Computed values

At the r2SCAN meta-GGA level, a Ni substitutional on Pt (Ni_Pt) (site 2 of 5) in tetragonal VPt12Zn3 [P4/mmm, no. 123] (8.33% Ni doping) shows a lattice constant a of 3.894 Å, a lattice constant c of 15.26 Å, a mean distance from the doped site to its 12 nearest neighbours of 2.679 Å and a change in volume per atom of -2.018 %.
According to WC, I substituting for S (site 1 of 2) in Cu2ZnGeS2Se2 [Pmn21] (25% I) has a calculated widest gap near the Fermi level of 0.246 eV and a calculated gap between filled and empty levels of 0.000 eV. Experimentally, Cu2ZnGeS2Se2 (alloy, I-4) has a band gap of 1.69 eV (film, external quantum efficiency edge).
At the HSE06 hybrid DFT level, neutral Ca on the Sb site (CaSb) (5-fold site) in tetragonal Ca2MgPd4Sb3 [P-4m2, no. 115] (30-atom cell, μi = μi(pure element)) (remark: doubtful: it includes the strain energy of another functional's geometry) shows a formation energy of 1.11 eV.
According to r2SCAN meta-GGA, the (110) surface plane of cubic LaYRuCu [F-43m, no. 216] (d_slab = 12.2 Å) has a work function of 2.98 eV.